Formula & Symmetry & System & Functional & Remark & Result & experiment \\
\hline
PtZrVS$_{6}$ & P3m1 & - & HSE06+D3(BJ) & - & near-Fermi-level density of states (DOS, window half-width ≈ 0.2 eV) 0.046 states/eV per atom; degree of spin polarisation around E$_{F}$ 45.55 %; elastic stiffness constant C$_{11}$ 109.4 GPa; elastic stiffness constant C$_{12}$ 97.19 GPa; elastic stiffness constant C$_{13}$ 25.55 GPa; elastic stiffness constant C$_{33}$ 50.09 GPa & - \\
fluorite-type Ga$_{2}$Pt & - & +2% uniaxial strain along [001], other dimensions held & DFT-PBEsol & - & lowest Γ-point phonon frequency excluding acoustic modes (imaginary reported as negative) 156.9 1/cm; basal-plane resistivity due to electron-phonon scattering at 300 K 12.01 μΩ·cm; phonon resistivity ρ$_{ph}$ parallel to c at T = 300 K 11.26 μΩ·cm; λ 0.671; average distance an electron travels between collisions at 300 K 7.418 nm & unstrained Ga2Pt (Fm-3m): resistivity 19.05 μΩ cm (single crystal, 293 K, four-probe) \\
Sr2Pd3 & Immm & - & DFT-PBEsol & - & formation enthalpy -0.57 eV/atom & - \\
LaCsSTe & R3m & - & DFT-PBEsol & - & mean atomic volume 36.1 Å^3/atom & - \\
ZrSnSiGeO$_{7}$ & P1 & - & HSE03 & - & Debye characteristic temperature from elastic data 487.4 K & - \\
Fe$_{2}$SiGe & P4/mmm & - & PET-OMat-S (machine-learned potential) & without LO-TO splitting & highest phonon wavenumber at q = 0 (without LO–TO splitting) 330 1/cm & - \\
PbScO2F & P21/m & - & DFT (r2SCAN) & - & formation enthalpy -2.90 eV/atom & - \\
Pb$_{3}$InLa$_{6}$ & Pmm2 & - & hybrid DFT (HSE06) & doubtful: it relaxed to a cell whose proportions differ from the given one's by over 8% & calculated energy gap 0.00 eV & - \\
β-LuBO$_{3}$ & - & - & hybrid DFT (HSE06) & - & formation enthalpy -3.24 eV/atom & - \\
SiGeO4 & Cc & +1.6% biaxial strain in the (001) plane & DFT (r2SCAN) & - & static k value 4.3 & - \\
In$_{3}$C$_{2}$ & R$\bar{3}$m & - & DFT-PBEsol & without LO-TO splitting & highest phonon wavenumber at q = 0 (without LO–TO splitting) 416 1/cm & - \\
VIr3 & Pmmn & - & DFT-PBEsol & - & bulk resistivity at room temperature 21.2 μΩ·cm & - \\
Ga3AlBAs5 & R3m & on the lattice of Ga3AlBP5 & PET-MAD-S 1.6 (machine-learned potential) & without LO-TO splitting & highest phonon wavenumber at q = 0 (without LO–TO splitting) 688 1/cm & - \\
Cd$_{2}$MgSe$_{2}$Te & Cm & - & DFT-PBEsol & - & a 14.49 Å; unit-cell parameter b 4.381 Å; length of lattice vector c 6.144 Å; ρ 5.032 g/cm³; mean NN distance 2.631 Å; average distance between Cd and its 4 nearest neighbours 2.698 Å & - \\
Zn$_{3}$CuTe$_{4}$ & P$\bar{4}$3m & - & DFT (LDA) & doubtful: it includes the strain energy of another functional's geometry & formation enthalpy -0.27 eV/atom & - \\
Al$_{2}$GeSe & I$\bar{4}$2d & +1% biaxial strain in the (001) plane & DFT (r2SCAN) & - & static k value 12.3 & - \\